DFT results

ZnSiAsP (I212121, orthorhombic) by PBEsol → theoretical lowest direct bandgap 1.094 eV
KVOBr3Cl (P1) by r2SCAN+rVV10 (remark: doubtful: two programs disagree under rVV10) → cell length a 4.065 angstrom, cell parameter along the c axis 7.276 angstrom
YMgAl (Imma, orthorhombic), in the CaMgAl lattice by r²SCAN → electron-phonon mass enhancement parameter λ 0.415, mean free path of electrons at room temperature 4.978 nm
KAlTe2 (C2, monoclinic), in the KAlSe2 lattice by PBEsol (remark: without LO-TO splitting) → maximum zone-center phonon frequency (no LO-TO splitting) 408 cm^-1
CsCuCdS2 (Cmme) by LDA → theoretical lowest direct bandgap 2.080 eV
cubic barium fluoride (Fm-3m, cubic), CaF2-type starting structure by HSE06 → theoretical lowest direct bandgap 8.875 eV; vs experimental value: smallest direct gap = 11.0 eV (far-UV reflectance)
B4AlPSb4 (R3m) by r²SCAN → theoretical VBM–CBM gap 0.00 eV
Sn8GeSi (I-4, tetragonal) by r²SCAN → average volume per atom 32.2 Å³/atom
ZnMg3S3Se (R3m, rhombohedral) by r²SCAN → calculated density 2.864 g/cc, mean NN distance 2.423 angstrom, cell length a 3.999 angstrom, cell parameter along the c axis 39.38 angstrom, mean distance between the zinc site and the 4 closest atoms 2.395 angstrom
L10 NiPt by EAM (force field) → average volume per atom 12.6 Å³/atom
Au3In2Sn (R32, rhombohedral) by PBEsol → average volume per atom 21.9 Å³/atom
HfZrS3Te (P3m1, trigonal), (0001) plane strained biaxially by -0.75% by r2SCAN+D3(BJ) → lowest zone-center optical phonon frequency (negative if imaginary) 25.24 cm^-1